DFT results

| crystal | symmetry | system | method | result | observed |
|---|---|---|---|---|---|
| lithium copper zirconium oxide (LiCu3Zr2O6) | P63/mcm | (11-22) facet | r2SCAN meta-GGA | surface energy per unit area 1.04 J/m2 | - |
| Be2Ge2SbAs3 | C2 | - | r2SCAN meta-GGA | bulk modulus B 71 GPa | - |
| WTe2S2O15 | Cc | - | HSE06 hybrid DFT | calculated energy gap 2.64 eV | - |
| AgMgZnAlTe4 | I-4 | - | r2SCAN meta-GGA | modulus of rigidity 18 GPa; modulus of elasticity in tension 47 GPa | - |
| sodium niobium oxide (NaNbO3) | R3c | H in an interstitial position (H_i) | derived from HSE06, and from the study of a defect (r²SCAN, against HSE06's band edges) | defect formation energy of hydrogen in the +1 charge state at the hydrogen donor transition level 1.83 eV | - |
| Ta3Au2 intermetallic | I4/mmm | (110) facet | r²SCAN+rVV10 | work function Φ 4.96 eV | - |
| scandium tungsten oxide (Sc2WO6) | P-31m | - | r2SCAN meta-GGA | cell volume per atom 11.3 Å³/atom | - |
| indium gallium aluminum arsenide (In2Ga3AlAs6) | P21 | - | r²SCAN+rVV10 | ΔHf -0.43 eV/atom | - |
| UReB4 | Cmmm | - | r2SCAN meta-GGA | bulk modulus B 254 GPa | - |
| KTi12Ga3C6O6 | P-62m | - | r2SCAN meta-GGA | modulus of rigidity 55 GPa; modulus of elasticity in tension 139 GPa | - |
| Ti2Co intermetallic | I4/mmm | - | r2SCAN meta-GGA | largest atomic magnetic moment 1.27 μB; saturation magnetization 0.15 T; absolute value of the spin polarization at EF 5 %; energy by which FM order is favored over the best competing order 25 meV per magnetic atom | - |
| CsSc3RuRhSn | I4/mmm | - | r2SCAN meta-GGA | cell volume per atom 25.1 Å³/atom | - |
| GaGe2As | I-42d | face: (0 0 1) | a learned potential, on slabs that it relaxed and DFT didn't | weighted surface energy ⟨γ⟩ from the Wulff construction (slabs optimised with an ML potential, not with DFT) 0.91 J/m2; fractional contribution of the dominant facet family to the Wulff surface area, using MLFF-relaxed rather than DFT-relaxed slabs 49 %; equilibrium crystal shape (ECS) flatness (slabs relaxed by ML potential, not DFT) 1.02; elongation of the Wulff polyhedron based on surface slabs relaxed by a machine-learned force field instead of DFT 1; ECS sphericity from MLFF-relaxed slabs without DFT relaxation 0.95; proportion of the equilibrium habit covered by {001} faces, based on MLP-relaxed slabs without DFT re-relaxation 3 % | - |
| Pb15Zr16O45(TeO3) | C2 | - | HSE06 hybrid DFT | calculated Eg^SOC 1.95 eV; density 7.80 g/cm3; E_hull (compound itself excluded from the hull) 78 meV/atom | - |
| tantalum sulfide (Ta3S2) | I4/mmm | - | r²SCAN+D4 | cell volume per atom 17.6 Å³/atom | Ta3S2 (Aem2): volume 18.05 Å³/atom (diffraction) |
| lanthanum gold oxide (LaAuO) | P4/nmm | - | r2SCAN meta-GGA | cell volume per atom 20.7 Å³/atom | - |
| potassium beryllium hydride (K2BeH4) | Pnma | - | r2SCAN meta-GGA | bulk modulus B 21 GPa | - |
| niobium cobalt phosphide (Nb2Co12P7) | P-6 | - | r2SCAN meta-GGA | net magnetic moment μ 0.47 μ_B/atom | - |
| copper oxide (Cu3O4) | Cmmm | (100) facet | r²SCAN+U+rVV10 | surface energy per unit area 0.51 J/m2 | - |
| hafnium aluminum silicide (HfAl2Si) | I-4m2 | - | r2SCAN meta-GGA | cell volume per atom 16.0 Å³/atom | - |
| MgIn2Al6As8Te | Cmc21 | - | r2SCAN meta-GGA | bulk modulus B 66 GPa | - |
| manganese cobalt rhodium antimonide (MnCoRhSb) | P4/nmm | - | r2SCAN meta-GGA | modulus of rigidity 80 GPa; modulus of elasticity in tension 209 GPa | - |
| TlPd3O4 | Fm-3m | - | r2SCAN meta-GGA | ΔHf -0.73 eV/atom | - |
| titanium niobium nitride (TiNb7N12) | Pm | - | r2SCAN meta-GGA | modulus of rigidity 157 GPa; modulus of elasticity in tension 404 GPa | - |